crystal  space group  system  method  calculated widest gap near the Fermi level [eV]  calculated gap between filled and empty levels [eV]  measured
rhombohedral indium gallium zinc oxide  R3m  hafnium substitutional on indium, 1 in 7  DFT (LDA)  1.252  0.000  undoped InGaZnO4 (R-3m): band gap = 3.27 eV (powder, optical gap)
monoclinic La2C2N4O  C2/c  calcium substitutional on lanthanum, 1 in 8  AM05  3.394  0.000  -